DFT results

* ordered NiGe0.5Si0.5 in P2_1/m, (010) surface, 8.4 Å film: PW91 work function Φ 4.77 eV
* Ge2SiH, free-standing 2D crystal: DFT-HSE06 calculated energy gap 1.65 eV
* chalcopyrite AGS in I-42d, Mg-on-Ag substitution (Mg_Ag), 1 in 8: DFT (LDA) lattice parameter along the a axis 5.590 Å, unit-cell edge length c 10.64 Å, doped-site bond distance d_avg, averaged over the 4 nearest neighbours 2.447 Å, relative change in volume per atom 1.280 %
* V-W compound V2W3 in C2/m, (110) surface, 4.1 Å film: DFT-PBEsol surface energy γ 3.47 J m-2
* Ca-Bi compound CaBi2 in Cmcm: DFT-PBEsol atomic volume 29.8 Å3/atom [experimental value: volume 30.82 Å³/atom (diffraction)]
* zircon-type yttrium orthoarsenate: DFT-PBEsol lattice parameter along the a axis 7.082 Å, unit-cell edge length c 6.304 Å [experimental value: a = 7.044, c = 6.248 Å (zircon)]
* Si7C4Ge3 in R3m: PET-OMat-S (machine-learned potential) formation energy 0.29 eV atom⁻¹
* Ti-Nb-Al compound TiNbAl6 in Cmmm, neutral Al vacancy (V_Al) (site 2 of 3), 48-atom cell, from the pure elements: DFT-r2SCAN defect formation energy 2.91 eV